Calculated properties

Crystal, Space group, System, Method, Remark, Work function [eV], observed
1T-TiTe2, P-3m1, "sheet, 4 layers", PBE+D3(BJ), -, 4.83, "TiTe2 (1T-CdI2 type, P-3m1): work function 5.5 eV ((001) face, very-low-energy electron diffraction)"
SrAg2, Imma, "(110) surface, 10.1 Å film", DFT-PBE, -, 2.59, -
Ti₂Te₂P, R-3m, "sheet, 1 ML", optB88-vdW, -, 5.08, -
ThCr2Si2-type BaRu₂As₂, -, "(101)-oriented surface, film 7.8 angstroms in thickness", DFT (LDA), -, 4.44, -
CaGe, -, "(001) film, about 8 Å thick", PBEsol+U, -, 3.57, -
2H-NbS2, P63/mmc, "sheet, 5 layers", DFT (LDA), -, 6.32, -
W2MoGe2Si4, Fmm2, "(100) surface, 6.9 Å film", rev-vdW-DF2, -, 4.55, -
fcc copper, -, "(110)-oriented surface, film 8.7 angstroms in thickness", DFT-PBE, -, 4.06, "work function 4.7 eV (fcc, (110) face)"
PtNi₂Cu₂Al₅, P3m1, "(11-20)-oriented surface, film 7.9 angstroms in thickness", DFT-PBE, -, 4.38, -
SbTiO3, R3m, "(11-20) surface, 8.5 Å film", DFT-PBEsol, -, 3.27, -
δ-titanium hydride, -, "(110)-oriented surface, film 13.9 angstroms in thickness", DFT (LDA), -, 3.57, -
ZrTiSi4, Amm2, "(010) surface, 3.6 Å film", DFT-PBE, -, 4.52, -
NiCdZnSn, P3m1, "(11-20)-oriented surface, film 8.4 angstroms in thickness", DFT-PBE, -, 4.16, -
Ru, Fm-3m, "(111) surface, 8.7 Å film", DFT-PBEsol, -, 5.06, "Ru (hexagonal close packed, P63/mmc): work function 4.71 eV"
Cu₃Zn, Pmmm, "(110)-oriented surface, film 4.2 angstroms in thickness", DFT-PBEsol, -, 4.72, -
graphite (carbon), P6₃/mmc, "sheet, 2-layer slab", DFT (LDA), doubtful, 4.52, "C (graphene, P63/mmc): work function 4.6 eV (monolayer)"